At the HSE06+D3 level, ZrSSe (P21/m) shows a theoretical smallest direct gap of 1.524 eV and an energy relative to the P3m1 structure of 0.45 meV/atom.
According to r2SCAN+rVV10, Ba2Cu (C2/m) has a density of states within about 0.4 eV of the Fermi level of 0.890 states/eV per atom.
According to LDA, AgTaPt2 (Pmm2) (remark: doubtful: it includes the strain energy of another functional's geometry) has a formation energy of -0.31 eV/atom.
According to HISS, Ba2GeO4 (I4/mmm) (+1% uniaxial strain along [001]) has a volume of 14.6 Å³/atom.
According to PBEsol, Lu2PtAg (P4/mmm) has an elastic Debye temperature of 204.4 K.
At the r2SCAN+SOC level, Sc4Zr2ZnGaC2 (I4/mmm) shows a volume of 17.9 Å³/atom.
According to PBEsol, Ta3NbHf2C6 (P3m1) (on the lattice of Ta3NbTi2C6) has a resistivity from phonons at 300 K (in the basal plane) of 16.10 μΩ cm, a resistivity from phonons at 300 K (along c) of 15.73 μΩ cm, an electron-phonon coupling constant λ of 0.486 and an electrons' mean free path at 300 K of 7.332 nm.
At the PBEsol level, Ga2PSb (R3m) (+2.4% biaxial strain in the (0001) plane, other dimensions held) shows an energy relative to the unstrained cell of 12.70 meV/atom and a mean in-plane stress, positive in tension of 3.313 GPa.
At the rVV10 level, 1T-TaS2 (P-3m1) (+2.4% uniaxial strain along [11-20]) shows a density of states within about 0.2 eV of the Fermi level of 0.576 states/eV per atom, a mean Fermi velocity of 4.753 10⁵ m/s, an energy relative to the unstrained cell of 4.885 meV/atom and a uniaxial stress, positive in tension of 3.147 GPa.
According to PBEsol+SOC, YMn2GeSi (I4mm) has a density of states within about 0.2 eV of the Fermi level of 0.577 states/eV per atom, a largest spin moment on one atom of 1.889 μB and a largest orbital moment on one atom, in size of 0.026 μB.
At the PBEsol level, Mg6Pd2Ga (P-3m1) shows a formation energy of -0.35 eV/atom.
At the HSE06 level, TaNb (Cmme) shows a density of states within about 0.2 eV of the Fermi level of 1.150 states/eV per atom and a mean Fermi velocity of 4.848 10⁵ m/s.
According to PBEsol+DMFT, VMnAl2 (F-43m) has a largest lasting moment of a d shell in the paramagnet of 0.078 μB and a largest instantaneous moment of a d shell of 1.947 μB.
According to MACE-MPA-0 (machine-learned potential), Hf4InC2As (P-6m2) has a lowest optical phonon at the zone centre (negative if imaginary) of 55.77 cm⁻¹.
According to PBEsol, Co2Si (Fm-3m) (+1% biaxial strain in the (001) plane) (remark: without LO-TO splitting) has a highest zone-center phonon frequency of 428 cm-1.
At the MACE-MPA-0 (machine-learned potential) level, ScTiIrGa (P4mm) (remark: without LO-TO splitting) shows a highest zone-center phonon frequency of 251 cm-1.
At the HSE06 level, Ti10CdIn (C2/m) (-3% uniaxial strain along [100]) shows a theoretical band gap of 0.00 eV.
At the PBEsol level, LiSnF3 (R3m) shows a theoretical smallest direct gap of 3.816 eV.
According to HSE12, WPdNi4 (F-43m) has a density of states within about 0.2 eV of the Fermi level of 0.439 states/eV per atom.
At the r²SCAN level, Sn4MgS5 (R-3m) (on the lattice of Pb4MgS5) (remark: without LO-TO splitting) shows a highest zone-center phonon frequency of 260 cm-1.
According to r2SCAN+rVV10, ReSSe (P-3m1) has a lowest optical phonon at the zone centre (negative if imaginary) of 15.11 cm⁻¹.
According to r²SCAN, NaCl-type InTe has a volume of 30.2 Å³/atom. As measured, InTe (Fm-3m) has a volume of 29.22 Å³/atom (diffraction).
According to r2SCAN+rVV10, Zr3TaNi2 (Fmm2) has a formation energy of -0.26 eV/atom.
At the HSE06 level, LiSr2AgP2 (P-6m2) shows a theoretical band gap of 1.31 eV.
According to DD-RSH-CAM, ScInN2 (R-3m) (+2.4% biaxial strain in the (0001) plane) has a theoretical smallest direct gap of 3.016 eV.
At the HSE06 level, HgBeZn2S2Se2 (P2) (+3% shear strain between [001] and [010]) shows a theoretical band gap of 2.07 eV.
At the r2SCAN-L level, zincblende InBi shows a density of states within about 0.4 eV of the Fermi level of 0.121 states/eV per atom.
At the r2SCAN+D3(BJ) level, beta-MoGe2 (I4/mmm) (-1.6% uniaxial strain along [001]) shows a density of states within about 0.2 eV of the Fermi level of 0.115 states/eV per atom, an energy relative to the unstrained cell of 4.610 meV/atom and a uniaxial stress, positive in tension of -6.431 GPa.
At the PET-MAD-S 1.6 (machine-learned potential) level, Hg2Zn4S5Se (R3m) (remark: without LO-TO splitting) shows a highest zone-center phonon frequency of 334 cm-1.
According to r²SCAN, LaMgNi2Ga2 (P-3m1) (at 6 GPa) has a density of states within about 0.2 eV of the Fermi level of 0.543 states/eV per atom.
According to rev-vdW-DF2, YSc2N (R-3m) has a density of states within about 0.2 eV of the Fermi level of 1.079 states/eV per atom and a mean Fermi velocity of 1.958 10⁵ m/s.
At the r2SCAN+rVV10 level, HfMn2O6 (P-31m) (remark: not the ground state; doubtful) shows a mean electron effective mass of 1.94 m_e.